{"formula": "Sc3GaO6 (scandium gallium oxide)", "sg": "R-3, no. 148", "xc": "DD-RSH-CAM with spin-orbit coupling", "theoretical electronic band gap [eV]": 7.82}
{"formula": "SrCoRuO5 (strontium cobalt ruthenium oxide)", "sg": "C2/c, no. 15", "xc": "DFT-r2SCAN", "theoretical electronic band gap [eV]": 0.31}
{"formula": "LaNi5In intermetallic", "sg": "P63/mmc, no. 194", "xc": "DFT-r2SCAN", "theoretical electronic band gap [eV]": 0.00}
{"formula": "Li6ZnCl8 (lithium zinc chloride)", "sg": "Fm-3m, no. 225", "xc": "DFT-HSE06", "theoretical electronic band gap [eV]": 6.05}
{"formula": "Pt2CuIn", "sg": "P4/mmm", "xc": "DFT-r2SCAN", "theoretical electronic band gap [eV]": 0.00}
{"formula": "SnC2O4", "sg": "C2/c", "xc": "DFT-HSE06", "theoretical electronic band gap [eV]": 3.82}
{"formula": "chalcopyrite CdGeAs2", "sg": "I-42d", "xc": "HSE06+D3", "theoretical electronic band gap [eV]": 0.71, "experimental value": "band gap = 0.53 eV"}
{"formula": "MgGa2GeN4", "sg": "I-42m, no. 121", "xc": "DFT-HSE06", "theoretical electronic band gap [eV]": 3.45}